DFT results

| crystal | symmetry | case | method | volume [Å³/atom] | experiment |
|---|---|---|---|---|---|
| InGeSb | R$\bar{3}$m, rhombohedral | - | PET-OMAD-S (machine-learned potential) | 30.8 | - |
| BaB$_{2}$HfO$_{6}$ | R$\bar{3}$, rhombohedral | +2% uniaxial strain along [11-20] | PBEsol | 12.9 | unstrained BaB2HfO6 (R3c): volume = 13.00 Å³/atom (295 K, diffraction) |
| ZrTiPtS$_{6}$ | P3m1, trigonal | - | HSE06+D3(BJ) | 19.0 | - |
| AuCu$_{4}$In$_{3}$ | Pmm2, orthorhombic | - | HISS+SOC | 18.4 | - |
| LaPd$_{2}$Ga | R$\bar{3}$m, rhombohedral | - | SCAN+rVV10 | 20.3 | - |
| Ti$_{3}$MgN$_{2}$ | P6$_{3}$/mmc, hexagonal | - | PBEsol | 12.7 | - |
| MgZnTe$_{2}$ | I$\bar{4}$2d, tetragonal | - | HSE06 | 31.3 | - |
| Ti$_{4}$S$_{5}$Te$_{3}$ | P3m1, trigonal | - | rVV10 | 22.9 | - |